PBE predicts that tetragonal scheelite bismuth orthovanadate [#88] has a volume of 13 Å³/atom. Measurements on BiVO4 (Pbcn) find a volume of 13.51 Å³/atom (diffraction). vdW-DF2 predicts that cubic CoSe2 [Pa-3] has a longitudinal sound speed of 4.33 km s⁻¹, a transverse elastic wave velocity of 2.40 km s⁻¹ and a Debye temperature θ$_D$ of 296 K. In the lab, it shows a Debye temperature of 345 K (calorimetric, low-temperature specific heat). r2SCANh gives ZrSeS [#156] a formation energy of -1.7 eV per atom. r2SCAN+rVV10 gives cubic perovskite BZO (remark: without LO-TO splitting) a maximum zone-center phonon frequency (no LO-TO splitting) of 508 cm⁻¹. Measurements on BaZrO3 (Pm-3m) find a highest zone-centre phonon of 516 cm⁻¹ (cubic perovskite, single crystal, infrared reflectivity with Kramers-Kronig analysis). HSE06+D3 gives ScCl3 [R-3] a lattice parameter a of 6.314 Å and a lattice constant c of 17.434 Å. When ScCl3 (R-3) is measured, a = 6.38, c = 17.79 Å (hexagonal). optB88-vdW gives calcium metagermanate perovskite [#62] a lattice parameter a of 5.351 Å, a unit-cell parameter b of 7.512 Å and a lattice constant c of 5.303 Å. As measured, it has a = 5.27 Å (single crystal, 295 K, single-crystal XRD, on the paper's own axes). HSE06 predicts that cristobalite-type BPO4 [I-4] has a lattice parameter a of 4.388 Å and a lattice constant c of 6.651 Å. Experiment gives it a = 4.332, c = 6.64 Å (high-cristobalite type, X-ray diffraction). HSE06 gives wolframite-type manganese(II) molybdate [#13] (using the r2SCAN-rVV10 relaxed structure) (remark: on the structure from r²SCAN+rVV10, of the electrons alone, at long wavelengths) an index of refraction (n) of 2.54 and a Δn of 0.291. Experimentally, MnMoO4 (C2/m) has a refractive index of 2.11 (mean index, strongly birefringent). HSE06 predicts that Li$_2$ZnGe [#216] (at the r²SCAN equilibrium geometry) has a calculated band gap E$_g$ of 0.4 eV. HSE06 predicts that rock salt strontium sulphide has a volume of 27 Å³/atom. Experimentally, it has a volume of 27.27 Å³/atom (diffraction). BLYP predicts that K$_3$Ta$_2$AsSe$_{11}$ [#9] (remark: it relaxed far from the starting structure) has a formation energy of -0.8 eV per atom. PBE0 predicts that KCl (muriate of potash) (remark: of the electrons alone, at long wavelengths) has an index of refraction (n) of 1.48 and a Δn of 0.000. In experiments on KCl (Fm-3m), the refractive index is 1.5 (at 10600 nm, 298 K). r2SCAN gives cubic boron monoarsenide [#216] a Γ-point TO mode frequency of 698 cm⁻¹. Experimentally, BAs (F-43m) has a zone-centre TO phonon of 704 cm⁻¹ (zincblende, 11B-dominated mode in natural-isotope BAs, no LO-TO splitting observed, Raman spectroscopy). r2SCAN0 predicts that SrSeO4 [P21/c] (on the r2SCAN structure) has a calculated smallest valence-to-conduction band separation at the same k-point of 7.16 eV. HSEsol predicts that monteponite (cadmium(II) oxide) has a maximum phonon frequency at Γ with the non-analytical term correction of 484 cm⁻¹ and a long-wavelength LO phonon frequency ω$_{LO}$ of 484 cm⁻¹. In experiments on CdO (Fm-3m), the zone-centre LO phonon is 527 cm⁻¹ (cubic). LAK predicts that NbS$_2$Cl$_2$ [#12] has a volume of 23 Å³/atom. Experimentally, it has a volume of 21.75 Å³/atom (diffraction).